Formula  Symmetry  Case  Method  Volume [Å³/atom]  measured
NiCoBa2Se4  P4mm  -  PBEsol  23.4  -
MnPS3  C2/m  -0.75% uniaxial strain along [010]  rev-vdW-DF2  19.8  -
TiSbSe2Te2  Pm  -  MACE-MPA-0 (machine-learned potential)  30.8  -
InGaAl2N4  P3m1  +0.5% uniaxial strain along [1-100]  PET-OMAD-S (machine-learned potential)  11.9  -
Ga-I  -  -  PBE  20.3  volume = 19.59 Å³/atom (diffraction)
ordered Hf0.75Zr0.25N  Cmmm  -1.5% biaxial strain in the (001) plane  MACE-MPA-0 (machine-learned potential)  11.6  -
SnPbS2  R-3m  -  rev-vdW-DF2  25.5  -
AlGaIn2O6  P-6m2  at 9 GPa  PBE  11.1  -
ThZr2O6  C2/m  -  PBEsol  14.4  -
NbTiO4  Cmmm  -2% biaxial strain in the (100) plane  PBEsol  10.7  -
ordered Ta2.5Nb0.5Sb  P-4m2  -1% biaxial strain in the (001) plane  r2SCAN  18.1  -
ordered AlP0.5As0.5  Cm  -  PBEsol  21.7  -
Mn3S4  Fd-3m  +2.4% biaxial strain in the (111) plane  PBE  18.3  -
Y2Sc3AlN6  Cm  -  PET-OMAD-S (machine-learned potential)  12.0  -
purple plague (AuAl2)  Fm-3m  -  r2SCAN+D3(BJ)  17.8  volume = 18.00 Å³/atom (diffraction)
Al2Ga3InN6  P3m1  -1% biaxial strain in the (11-20) plane  PBEsol  11.6  -